MgYPt$_2$ in No. 225 by SevenNet-l3i5 (machine-learned potential) => cell volume per atom 19 Å3/atom
ScSbSe$_3$ in No. 11 by BEEF-vdW => cell volume per atom 29 Å3/atom
Lu$_2$TaNbO$_8$ in No. 5 by HSE06 => cell volume per atom 12 Å3/atom
Mg2TeS in Cmmm by PBEsol => cell volume per atom 29 Å3/atom
HfPd$_4$Au$_4$ in No. 139 by r2SCAN => cell volume per atom 16 Å3/atom
Sc$_2$Al$_4$As$_5$Se in No. 5 by MACE-MPA-0 (machine-learned potential) => cell volume per atom 19 Å3/atom
CaPtSi in Pnma by PBEsol => cell volume per atom 18 Å3/atom
CaMgAu$_5$ in No. 119 by BEEF-vdW => cell volume per atom 21 Å3/atom
niobium oxide dibromide in No. 2 by MACE-MPA-0+D3(BJ) (machine-learned potential) (remark: doubtful) => cell volume per atom 23 Å3/atom
TiTa$_5$Ge$_3$ in No. 146 by MS1 => cell volume per atom 18 Å3/atom
rhombohedral KO$_3$I by PBEsol => cell volume per atom 17 Å3/atom; vs experiment: KO3I (P1): volume 17.78 Å³/atom (diffraction)
W$_5$MoAlNi in No. 25 by OFR2 => cell volume per atom 15 Å3/atom